Computed values

Compound & Space group & Case & Theory & Result & experiment \\
\hline
KTaF6 & Fm-3m & - & HSE06 & calculated min. direct gap 8.691 eV; G_VRH 5.77 GPa; aggregate Young's modulus Y (VRH) 15.43 GPa; C11 41.61 GPa; C12 2.97 GPa; C44 1.75 GPa & - \\
Sr3AsSb & Pmmn & on the lattice of Sr3AsBi & evGW@r²SCAN & calculated min. direct gap 1.431 eV & - \\
BSb & P63mc & - & HSEsol & calculated min. direct gap 1.950 eV & - \\
ScLiO2 & P63/mmc & - & DD-r²SCANH & calculated min. direct gap 6.606 eV & - \\
SrCaAuSb & F-43m & +1.5% uniaxial strain along [100], other dimensions held & GW (G₀W₀@HSE06) & calculated min. direct gap 0.724 eV & - \\
MgSnZn2Te4 & I-4 & - & BEEF-vdW & calculated min. direct gap 1.494 eV & - \\
CsHgBiBr3Cl3 & P1 & fixed RbHgBiBr3Cl3 cell & r²SCAN0 & calculated min. direct gap 4.898 eV & - \\
Cd3Hg2Se5 & R3m & - & GW (G₀W₀@r²SCAN) & calculated min. direct gap 0.529 eV & - \\
InAl3PAs3 & Pmm2 & at 8 GPa & GW (G₀W₀@PBEsol) & calculated min. direct gap 1.767 eV & - \\
Cs2Li3H5 & C2/m & - & HSE06 & calculated min. direct gap 4.114 eV & - \\
rock-salt ZnO & Fm-3m & - & HSE06 & calculated min. direct gap 3.912 eV & ZnO (P63mc): band gap 3.2 eV (300 K) \\
SiGe & Fmmm & - & r2SCAN & calculated min. direct gap 0.383 eV & - \\
CsAgCaTe2 & I-4m2 & - & mBEEF & calculated min. direct gap 2.217 eV & - \\
Sc6AlN7 & Immm & -0.8% biaxial strain in the (001) plane & HSE12s & calculated min. direct gap 1.570 eV; E(ε) − E(0) 2.367 meV atom⁻¹; mean in-plane normal stress in the tension-positive convention -4.422 GPa & - \\
NaLiIn2Se4 & I-4 & - & HSE06 & calculated min. direct gap 2.494 eV & - \\
LaLuO3 & Pnma & +2% uniaxial strain along [100] & HSE06 & calculated min. direct gap 6.321 eV & LaLuO3 (Pnma): optical gap 5.6 eV (at an unstated temperature, on a single crystal) \\